DFT results

DFT-r2SCAN run on tetragonal LaCuAl₂Ga [I4mm, #107], ε_biax = +3% in the (001) plane finished: average DOS within approximately ±0.2 eV of the Fermi level = 0.294 states/eV per atom, elastic strain energy = 13.89 meV per atom, average of the two in-plane principal stresses (tension taken as positive) = 3.814 GPa
DFT-r2SCAN run on orthorhombic GaBAsSb [Pmm2, #25] finished: ρ_calc = 5.599 g/cm3, mean NN distance = 2.294 Å, a-axis length = 3.811 Å, b lattice parameter = 3.854 Å, c-axis lattice parameter = 5.598 Å, mean B-site bond distance (CN = 4) = 2.267 Å
r2SCAN+rVV10 run on tetragonal NiZn₃ [I4/mmm, #139], same cell size and shape as NiAu₃ finished: magnetization M = 0.00 μ_B/atom
GW (G0W0@HSE06) run on α-silver gallate finished: computed direct gap Eg,dir = 3.831 eV [experiment: AgGaO2 (Pna21): band gap 2.19 eV (powder)]
EAM (force field) run on trigonal CoNiCuAl₃ [P3m1, #156] finished: V/N = 13.3 Å^3/atom
DFT-r2SCAN run on orthorhombic Sr₂Fe₃O₅ [Cmmm, #65] finished: softest optical mode frequency at q = 0 (negative if unstable) = 61.99 cm-1
DFT-r2SCAN run on Heusler MnCo2Ti [Fm-3m] (remark: doubtful) finished: V/N = 12.5 Å^3/atom
DFT-PBEsol run on monoclinic NaSr₂AcTe₂Se₂ [P2/m, #10], +1% axial strain in the [010] direction finished: computed band gap = 1.20 eV